DFT results

Formula & Symmetry & Method & Magnetic moment [μ_B/atom] & lab value \\
\hline
hexagonal Cu$_{7}$Pd$_{6}$ & P6$_{3}$/mmc & DFT (r2SCAN) & 0.00 & - \\
cubic perovskite FeSrO$_{3}$ & Pm$\bar{3}$m & DFT (r2SCAN) & 0.79 & saturation moment per atom = 0.7 μB (in a saturating field, 4 K, pulsed-field magnetization along [111]) \\
cubic RuSb$_{12}$O$_{20}$ & I23 & DFT (r2SCAN) & 0.00 & - \\
Cs2AgCd & R3m & vdW-DF3-opt2 & 0.00 & - \\